DFT results

r²SCAN run on BaNb3O6 (P-62m) finished: enthalpy of formation = -2.84 eV/atom
r²SCAN run on C40 TiSi2 (P6222) finished: enthalpy of formation = -0.51 eV/atom; vs lab value: TiSi2 (Fddd): formation enthalpy -171 kJ/mol (solute-solvent drop calorimetry)
PBEsol run on OsZn5 (Immm) finished: enthalpy of formation = 0.00 eV/atom
r²SCAN run on YCuGa6 (P4/mmm) finished: enthalpy of formation = -0.32 eV/atom